- PbZnTe2 (P-6m2): PBE+D3(BJ) unit-cell edge length a 4.318 Å, lattice constant c 17.88 Å, ρ 6.071 g/cm^3, mean NN distance 2.782 Å, shortest center-to-vertex distance in the Te coordination polyhedron 2.557 Å, longest Te bond length in the first coordination shell 3.006 Å
- rhombohedral MgSiO₃ (magnesium metasilicate) (R3c), -2.4% uniaxial deformation along [1-100], cell otherwise fixed: rigid-ion Morse (force field) (remark: without LO-TO splitting) highest optical phonon frequency at Γ 973 cm^-1; vs experimental value: unstrained MgSiO3 (R-3): highest zone-centre phonon = 802 cm⁻¹ (powder, 293 K, Raman spectroscopy)
- trigonal Mo₃ReS₄Se₄ (P3m1): LDA net magnetization 0.00 μB/atom
- monoclinic ordered Ge₀.₂₅Si₀.₇₅O₂ (C2/m), +2% uniaxial deformation along [001], cell otherwise fixed: PET-MAD-S 1.6 (machine-learned potential) elastic strain energy 3.998 meV per atom, uniaxial normal stress (compression negative) 7.552 GPa
- orthorhombic ordered In₀.₅Ga₀.₂₅Al₀.₂₅As (Pmm2), -0.8% equibiaxial strain in (100): PBE hole effective mass mh* harmonically averaged over directions 0.086 m₀
- monoclinic ordered CoNiGe₀.₅Si₁.₅ (Pm), -3% equibiaxial strain in (100): MACE-MPA-0 (machine-learned potential) elastic strain energy 18.43 meV per atom, mean in-plane stress σ∥ (positive = tensile) -8.220 GPa
- monoclinic HfSi₄Ti₂W (Pm): PBE formation energy -0.56 eV atom⁻¹
- hexagonal CoCu₅Ni₄ (P-6m2), -1.5% equibiaxial strain in (0001): rev-vdW-DF2 (remark: doubtful) computed energy band gap 0.00 eV
- monoclinic ordered In₀.₇₅Al₀.₂₅N (Pc), -1% equibiaxial strain in (001): r2SCAN elastic strain energy 2.615 meV per atom, mean in-plane stress σ∥ (positive = tensile) -2.792 GPa
- rock-salt cadmium(II) oxide: AM05 computed energy band gap 0.00 eV; vs experimental value: band gap = 0.8 eV (rock-salt, 298 K, indirect)
- hexagonal InNi₂, at p = 12 GPa: PBE average volume per atom 13.1 Å³ per atom; vs experimental value: InNi2 (P63/mmc) at ambient pressure: volume = 12.97 Å³/atom (diffraction)
- Li3Cu (Pm-3m): SevenNet-0 (machine-learned potential) lowest q = 0 optical phonon frequency ν_opt (minus sign if imaginary) 189.0 cm^-1
- calcite-type GaBO3 (R-3c): PBE (remark: doubtful) hole effective mass mh* harmonically averaged over directions 1.422 m₀
- NiAs-type MoN (P63/mmc), -2.4% biaxial strain in the (10-10) plane: PET-OMat-S (machine-learned potential) average volume per atom 9.8 Å³ per atom; vs experimental value: unstrained MoN (P63mc): volume = 10.01 Å³/atom (diffraction)
- tetragonal AlIn₂N₃ (I-4m2): PBE lowest q = 0 optical phonon frequency ν_opt (minus sign if imaginary) 103.4 cm^-1
- orthorhombic O₆SnSr₂Ti (Pmm2): HSE06 computed Eg^dir 4.463 eV
- tetragonal Ba₂MnSb₄V (I-4m2): PBEsol (remark: not the ground state) formation energy -0.45 eV atom⁻¹
- tetragonal MnNi₃Pt₄ (P4mm): PBE net magnetization 0.83 μB/atom
- body-centered cubic vanadium metal: r2SCAN bulk modulus B 198 GPa; vs experimental value: bulk modulus = 154 GPa (isothermal, pressure derivative fixed from ultrasonics, diamond anvil cell XRD)
- Zr6CN5 (P2/m), +3.6% uniaxial strain along [100], other dimensions held: PET-OMat-S (machine-learned potential) elastic strain energy 19.07 meV per atom, uniaxial normal stress (compression negative) 13.33 GPa
- orthorhombic ordered Zr₀.₅Hf₀.₅O₂ (Pnc2): LDA electron band mass 1.22 m₀
- Mn5Co3 (I4/mmm): PBEsol average volume per atom 10.3 Å³ per atom
- orthorhombic In₄Pd (Ccce): LDA average DOS within approximately ±0.2 eV of the Fermi level 0.514 states/eV per atom
- β-carborundum, +2% equibiaxial strain in (001): PBE ρ 3.075 g/cm^3, mean NN distance 1.916 Å, shortest center-to-vertex distance in the Si coordination polyhedron 1.916 Å, longest Si bond length in the first coordination shell 1.916 Å, strain along the (001) plane normal -1.375 %; vs experimental value: unstrained SiC (3C, F-43m): density = 3.211 g/cm³
- rhombohedral CoCu₃ (R-3m): PBE formation energy 0.08 eV atom⁻¹
- cubic CGd₃Sb (Pm-3m): PBE largest atomic spin magnetic moment 6.830 μ_B
- Ag2Cu3AuSn2 (Pm), -1% biaxial strain in the (001) plane: LDA average volume per atom 15.6 Å³ per atom
- tetragonal BaMg₄Si₃ (P4/mmm): PBE unit-cell edge length a 4.626 Å, lattice constant c 8.605 Å, ρ 2.875 g/cm^3, mean NN distance 2.778 Å; vs experimental value: a = 4.612 Å
- Ru2Co2CuAl3 (P2/m), +3% biaxial strain in the (001) plane: PBE average DOS within approximately ±0.2 eV of the Fermi level 1.039 states/eV per atom, elastic strain energy 17.55 meV per atom, mean in-plane stress σ∥ (positive = tensile) 7.294 GPa
- hexagonal HfMn₆Sn₆ (P6/mmm), -0.75% equibiaxial strain in (0001): WC net magnetization 1.02 μB/atom
- cubic CNiSi (F-43m): PBEsol average DOS within approximately ±0.2 eV of the Fermi level 0.284 states/eV per atom, average electron speed at the Fermi level 4.876 10⁵ m/s
- rhombohedral Ag₄As₂Sr (R-3m): SevenNet-l3i5 (machine-learned potential) formation energy -0.33 eV atom⁻¹